- TaPtGe (P2₁/m), on the lattice of VPtGe: r2SCAN meta-GGA (remark: without LO-TO splitting) highest-frequency Γ mode without LO–TO splitting 285 cm^-1
- CaAl₂Ge₂ (P-3m1), on the lattice of YAl2Ge2: r2SCAN meta-GGA (remark: without LO-TO splitting) highest-frequency Γ mode without LO–TO splitting 319 cm^-1
- InAl₃Se₄ (P6₃mc), at 1.5 GPa: r2SCAN+D3(BJ) (remark: without LO-TO splitting) highest-frequency Γ mode without LO–TO splitting 467 cm^-1
- Al₄PN₂Sb (P-4m2): HSE06 hybrid DFT (remark: without LO-TO splitting) highest-frequency Γ mode without LO–TO splitting 646 cm^-1
- CaZrHf2O7 (C2), +2% biaxial strain in the (001) plane: DFT (PBEsol) (remark: without LO-TO splitting) highest-frequency Γ mode without LO–TO splitting 815 cm^-1
- Hf2MnPd (Fm-3m): PET-OMat-S (machine-learned potential) (remark: without LO-TO splitting) highest-frequency Γ mode without LO–TO splitting 170 cm^-1
- H2As2ZrO6 (P-3m1): DFT-LDA (remark: without LO-TO splitting) highest-frequency Γ mode without LO–TO splitting 2250 cm^-1
- CuO (P4₂/mmc): WC (remark: without LO-TO splitting) highest-frequency Γ mode without LO–TO splitting 547 cm^-1 [experiment: CuO (monoclinic tenorite, C2/c): highest zone-centre phonon 633.5 cm⁻¹ (powder, in situ Raman)]
- KNaSe₆At₂ (R3): r2SCAN meta-GGA (remark: without LO-TO splitting) highest-frequency Γ mode without LO–TO splitting 264 cm^-1
- Sr₂CdSn₃ (Cm): HSE06 hybrid DFT (remark: without LO-TO splitting) highest-frequency Γ mode without LO–TO splitting 140 cm^-1
- BaLuO6I (P312), +3% biaxial strain in the (0001) plane, other dimensions held: DFT (PBEsol) (remark: without LO-TO splitting) highest-frequency Γ mode without LO–TO splitting 639 cm^-1
- CoCuPd₈ (Cmmm): PET-OMat-S (machine-learned potential) (remark: without LO-TO splitting) highest-frequency Γ mode without LO–TO splitting 223 cm^-1
- LaPt₄Al₃ (R-3m), +1.5% biaxial strain in the (11-20) plane: HSE06 hybrid DFT (remark: without LO-TO splitting) highest-frequency Γ mode without LO–TO splitting 347 cm^-1
- In₃GaP₃As (Pm), at 2 GPa: PET-MAD-S 1.6 (machine-learned potential) (remark: without LO-TO splitting) highest-frequency Γ mode without LO–TO splitting 355 cm^-1
- Au₃VTe₄ (P-43m): DFT-LDA (remark: without LO-TO splitting) highest-frequency Γ mode without LO–TO splitting 243 cm^-1
- HfSnO₄ (I4₁/amd): r2SCAN meta-GGA (remark: without LO-TO splitting) highest-frequency Γ mode without LO–TO splitting 864 cm^-1
- LiMg₂AlSe₄ (I-4): r2SCAN meta-GGA (remark: without LO-TO splitting) highest-frequency Γ mode without LO–TO splitting 383 cm^-1
- TaPt₂ (Cmcm), +4.5% shear strain between [001] and [100]: DFT (PBEsol) (remark: without LO-TO splitting) highest-frequency Γ mode without LO–TO splitting 181 cm^-1
- Ca₂SnF₈ (C2/m), on the lattice of Sr2SnF8: DFT (PBEsol) (remark: without LO-TO splitting) highest-frequency Γ mode without LO–TO splitting 545 cm^-1
- HfTa₂W₃C₆ (P4mm): PET-MAD-S 1.6 (machine-learned potential) (remark: without LO-TO splitting) highest-frequency Γ mode without LO–TO splitting 661 cm^-1
- ZrAuAl (P6₃/mmc), -1.5% uniaxial strain along [11-20]: PET-OMAD-S (machine-learned potential) (remark: without LO-TO splitting) highest-frequency Γ mode without LO–TO splitting 337 cm^-1
- CaNi₃Al₂ (P6/mmm): r2SCAN meta-GGA (remark: without LO-TO splitting) highest-frequency Γ mode without LO–TO splitting 390 cm^-1
- L10 FePt, at 6 GPa: MACE-MPA-0 (machine-learned potential) (remark: without LO-TO splitting) highest-frequency Γ mode without LO–TO splitting 213 cm^-1
- W₃Zn₂CdIn₆ (Fmmm), on the lattice of W3Zn2CdAl6: DFT (PBEsol) (remark: without LO-TO splitting) highest-frequency Γ mode without LO–TO splitting 282 cm^-1
- TiSi₃C₄ (Amm2): PET-OMat-S (machine-learned potential) (remark: without LO-TO splitting) highest-frequency Γ mode without LO–TO splitting 791 cm^-1
- K₅AgO₂Po (P4/mmm): DFT (PBEsol) (remark: without LO-TO splitting) highest-frequency Γ mode without LO–TO splitting 531 cm^-1
- Si₅GeSn₄ (I-4m2): DFT-LDA (remark: without LO-TO splitting) highest-frequency Γ mode without LO–TO splitting 374 cm^-1
- LaNbO₄ (I4₁/a), -1.5% uniaxial strain along [001]: r2SCAN meta-GGA (remark: without LO-TO splitting) highest-frequency Γ mode without LO–TO splitting 806 cm^-1 [experiment: LaNbO4 (C2/c): highest zone-centre phonon 803 cm⁻¹ (at room temperature, by Raman spectroscopy, on a polycrystal)]
- TiSnPtS₆ (P3m1): rVV10 (remark: doubtful: the cells may differ in a second way, such as a distortion that only some of them made, so their differences needn't come from the stated change; without LO-TO splitting) highest-frequency Γ mode without LO–TO splitting 349 cm^-1
- L12 Ni₃Sn (Pm-3m): HSE12 (remark: without LO-TO splitting) highest-frequency Γ mode without LO–TO splitting 259 cm^-1
- AgPt7Ge2 (Cm): DFT (PBEsol) (remark: without LO-TO splitting) highest-frequency Γ mode without LO–TO splitting 261 cm^-1
- Zr₃C₂ (P-3m1): DFT (PBEsol) (remark: without LO-TO splitting) highest-frequency Γ mode without LO–TO splitting 574 cm^-1